With HSE, we obtain for Sn4Se5 (I4/m, #87) a computed electronic band gap of 0.00 eV. With HSE, we obtain for the (100) EuCuOSe surface (P4/nmm, #129) (3.9 Å film) a computed electronic band gap of 0.00 eV. Calculations on the (11-20) Mg6Pd2Zn surface (P-3m1, #164) (6.9 Å film) with HSE yield a computed electronic band gap of 0.00 eV. Calculations on the (110) MgFeIr2 surface (Fm-3m, #225) (6.4 Å film) with PBEsol+DMFT yield a computed electronic band gap of 0.00 eV. With HSE06+D3(BJ), we obtain for AlTaSeS3 (C2/m, #12) (remark: doubtful) a computed electronic band gap of 0.31 eV. Experiment gives bulk Li2O (Fm-3m) an optical gap of 6.6 eV (optical absorption). Calculations on the (010) anticotunnite Li2O surface (4.6 Å film) with GGA-PBEsol yield a computed electronic band gap of 2.48 eV. Calculations on the (11-20) Ba2H3I surface (P-3m1, #164) (4.4 Å film) with r²SCAN yield a computed electronic band gap of 3.50 eV. Calculations on the (110) VSnS4 surface (Imma, #74) (7.4 Å film) with HSE yield a computed electronic band gap of 0.00 eV.